{"formula": "zinc-blende ZnS", "sg": "F-43m", "case": "Ag_Zn center, 25% Ag", "xc": "WC", "remark": "doubtful", "net spin moment of the cell [μB]": 0.292, "largest spin moment on one atom [μB]": 0.065}
{"formula": "WNbO4", "sg": "Cmmm", "case": "(010)-oriented surface, 3.5 Å film", "xc": "GGA-PBEsol", "density of states within about 0.2 eV of the Fermi level [states/eV per atom]": 0.642}
{"formula": "ZnTa2O6", "sg": "C2", "case": "(001) surface, 17.5 Å film", "xc": "GGA-PBEsol", "ionization energy [eV]": 6.06}
{"formula": "Na3I2Br", "sg": "P-6m2", "case": "(11-20)-oriented surface, 4.3 Å film", "xc": "HSE06 hybrid DFT", "calculated smallest direct gap [eV]": 5.100}
{"formula": "fcc Ac", "case": "(110)-oriented surface, 11.7 Å film", "xc": "r2SCAN meta-GGA", "surface energy [J/m2]": 0.70}
{"formula": "MoSeS", "case": "freestanding sheet", "xc": "HSE06@PBE", "remark": "doubtful", "electron affinity [eV]": 3.77}
{"formula": "RbAuO", "sg": "I4/mmm", "case": "(110) surface, 20.9 Å film", "xc": "GGA-PBEsol", "ionization energy [eV]": 3.29}
{"formula": "BiI3", "sg": "P-31m", "case": "freestanding sheet, 2 layers", "xc": "PBE+D3(BJ)", "calculated smallest direct gap [eV]": 2.406, "experiment": "bulk BiI3 (R-3): smallest direct gap = 1.96 eV (single crystal, spectroscopic ellipsometry)"}